Simulation summary

Ta2MnSe4 (#12), spin spiral with a rotation angle of 120°
functional: optB86b-vdW
average DOS within approximately ±0.4 eV of the Fermi level: 0.399 states/eV per atom
maximum local spin moment: 3.917 Bohr magnetons
energy difference ΔE with respect to the FM-initialised solution: -48.01 meV per Mn atom

Au4Co3IrTe8 (R-3m)
functional: DFT-PBEsol
average DOS within approximately ±0.4 eV of the Fermi level: 0.405 states/eV per atom
modulus of rigidity (Hill average): 19.80 GPa
polycrystalline Young's modulus (Hill): 54.78 GPa
C11: 90.98 GPa
C12: 47.58 GPa
C13: 63.64 GPa

WSn3Se8 (#156)
functional: DFT (LDA)
remark: doubtful: the average over energy may be far from the value at the Fermi level itself, and can even change the other way
average DOS within approximately ±0.4 eV of the Fermi level: 0.259 states/eV per atom

FeIr3 (Pm-3m), +0.8% uniaxial strain along [001]
functional: PBEsol+SOC
average DOS within approximately ±0.4 eV of the Fermi level: 1.094 states/eV per atom
maximum local spin moment: 2.240 Bohr magnetons
largest single-atom μ_orb (magnitude): 0.105 Bohr magnetons

CaCoIn (#62)
functional: DFT-r2SCAN
remark: doubtful: a missing or small moment may come from starting with too little spin, or none
average DOS within approximately ±0.4 eV of the Fermi level: 0.991 states/eV per atom
modulus of rigidity (Hill average): 25.08 GPa
polycrystalline Young's modulus (Hill): 66.86 GPa

Cu3Pb3Se5Te (#156)
functional: MS0
average DOS within approximately ±0.4 eV of the Fermi level: 0.556 states/eV per atom

BaMn2Ge2 (#139), AFM, alternating (110) planes
functional: DFT-PBEsol
average DOS within approximately ±0.4 eV of the Fermi level: 1.031 states/eV per atom
maximum local spin moment: 2.507 Bohr magnetons
energy referenced to the solution from a ferromagnetic initial guess: 207.6 meV per Mn atom
measured: BaMn2Ge2 (I4/mmm): ordered moment = 3.6 μB (for Mn, 2 K, neutron diffraction)

SnSi6C3Ge4 (#8), +1.5% strain applied along the [100] axis
functional: MS-B86bl
average DOS within approximately ±0.4 eV of the Fermi level: 0.178 states/eV per atom

NbC (#71), with the lattice vectors of NbB
functional: DFT-HSE06
average DOS within approximately ±0.4 eV of the Fermi level: 0.318 states/eV per atom

Hf3RhCo4Ir4 (#10), with the lattice vectors of Ti3RhCo4Ir4
functional: DFT-PBEsol
average DOS within approximately ±0.4 eV of the Fermi level: 0.955 states/eV per atom

TaCo8 (I4/mmm), spins ferromagnetic
functional: DFT-HSE06
average DOS within approximately ±0.4 eV of the Fermi level: 0.392 states/eV per atom
spin polarization ratio near the Fermi energy: -10.13 %
maximum local spin moment: 1.892 Bohr magnetons

AgCu2GaTe4 (#25)
functional: DFT-PBEsol
average DOS within approximately ±0.4 eV of the Fermi level: 0.551 states/eV per atom
energy relative to the I-42m ordering: 9.072 meV atom⁻¹